compound; space group; system; method; remark; highest Γ-point phonon frequency [1/cm]; lab value
Nb₈Cu; I4/mmm; -; DFT-r2SCAN; without LO-TO splitting; 212; -
Ra₂ZrSnO₆; Fm3̄m; -1% biaxial strain in the (001) plane; DFT-PBEsol; without LO-TO splitting; 749; -
K₂GaInO₄; P2/m; -; DFT-HSE06; without LO-TO splitting; 551; -
SiGe9; I-4m2; -1.6% uniaxial strain along [110]; Tersoff (force field); without LO-TO splitting; 434; -
PbAg₂SiS₃Se; P1; -; DFT-r2SCAN; without LO-TO splitting; 500; -
Hf3Ru2Pd; P4/mmm; -; DFT-PBEsol; without LO-TO splitting; 192; -
Rb3VO4; I-42m; -; DFT-PBEsol; without LO-TO splitting; 810; -
NaNO₂; C2; -; DFT-HSE06; "doubtful: it relaxed to a cell whose proportions differ from the given one's by over 8%; without LO-TO splitting"; 1435; "NaNO2 (ferroelectric, Imm2): highest zone-centre phonon = 1320 cm⁻¹ (298 K, nu1 internal mode, A1; only TO frequencies listed)"
NbFeSb half-Heusler; -; -1% biaxial strain in the (001) plane; DFT-PBEsol; without LO-TO splitting; 279; -
Ca₂SnGeAs₄; I4̄; -; DFT-PBEsol; without LO-TO splitting; 273; -
BaCaCu₂Ag₂; P3̄m1; -; DFT-HSE06; without LO-TO splitting; 173; -
roquesite (CuInS₂); -; +1% biaxial strain in the (001) plane; PET-MAD-S 1.6 (machine-learned potential); without LO-TO splitting; 311; unstrained CuInS2 (I-42d): highest zone-centre phonon = 328 cm⁻¹ (infrared spectroscopy)